LiCuSe (F-43m) by SG4 → mean atomic volume 15.8 Å^3/atom
RhCuAl (P-3m1) by SevenNet-0 (machine-learned potential) → mean atomic volume 13.2 Å^3/atom
ZrNi2Si2 (I4/mmm) by PET-OMat-S (machine-learned potential) → mean atomic volume 13.8 Å^3/atom [measured: volume 13.61 Å³/atom (diffraction)]
Ti2C (dititanium carbide) (P42/mnm) by r²SCAN → mean atomic volume 13.1 Å^3/atom
GaAlN2 (P3m1), +1.2% biaxial strain in the (10-10) plane by r²SCAN → mean atomic volume 11.1 Å^3/atom
Bi3AsSe6 (R3m), under biaxial strain of -1% in the (0001) plane by r2SCAN+D3(BJ) → mean atomic volume 27.1 Å^3/atom
SrCaAu2Ag2 (C2/m) by PET-OMat-S (machine-learned potential) → mean atomic volume 25.0 Å^3/atom
LuO2 (C2/m) by r²SCAN → mean atomic volume 12.1 Å^3/atom